DFT results

| Formula | Space group | Case | Functional | Result | lab value |
|---|---|---|---|---|---|
| B1 strontia | - | - | MACE-MPA-0+D3(BJ) (machine-learned potential) | Hill-averaged shear modulus GH 60.97 GPa; VRH-averaged elastic modulus E 149.8 GPa; elastic constant C11 188.3 GPa; elastic constant C12 43.66 GPa; elastic constant C44 54.40 GPa; Poisson's ratio νH in the Hill approximation 0.228 | shear modulus = 58.72 GPa (rock salt, single crystal, 300 K, Hill average from single-crystal constants, ultrasonic pulse), Young's modulus = 143 GPa (cubic, 293 K, polycrystal average from single-crystal data), C11 = 160.1 GPa (cubic, single crystal, 300 K), C12 = 43.5 GPa (cubic, single crystal, 300 K), C44 = 56 GPa (NaCl type, single crystal, 298 K), Poisson's ratio = 0.235 (isotropic average of measured elastic constants) |
| Ta2Nb2Mn3Fe | Pmm2 | 2 + 2 superlattice | PET-OMat-S (machine-learned potential) | Hill-averaged shear modulus GH 88.09 GPa; VRH-averaged elastic modulus E 231.4 GPa; ω_max(Γ) of the simulation cell 267.6 cm⁻¹; Poisson's ratio νH in the Hill approximation 0.314; longitudinal wave speed cL in a polycrystal 5.414 km/s; shear sound speed (polycrystalline) 2.822 km/s | - |